crystal  space group  system  method  remark  result  experimental value
TaPtS4  P2/m, monoclinic  at 2 GPa  r²SCAN  -  density of states within about 0.2 eV of the Fermi level 0.534 states/eV per atom  -
Ce3Co2Zn2  C2/m, monoclinic  at 3 GPa  r²SCAN  -  lattice constant a 11.18 Å; lattice constant b 3.392 Å; lattice constant c 7.416 Å; density 8.217 g/cm³; mean distance to the nearest neighbour 2.515 Å; shortest distance from Ce to its first shell of neighbours 2.434 Å  -
C18H18Cl2N2O2  P-1, triclinic  -1% biaxial strain in the (010) plane  r²SCAN+D3(BJ)  -  lattice constant a 4.159 Å; lattice constant b 8.794 Å; lattice constant c 11.72 Å; density 1.509 g/cm³; mean distance to the nearest neighbour 1.138 Å; shortest distance from Cl to its first shell of neighbours 1.743 Å  C18H18Cl2N2O2 (P-1): a = 4.488, b = 8.785, c = 11.987 Å (295 K, on the paper's own axes)
CrGaSe3  P21/m, monoclinic  no spin  LDA  doubtful: it includes the strain energy of another functional's geometry  energy relative to the ferromagnetic start 261.7 meV per Cr atom  -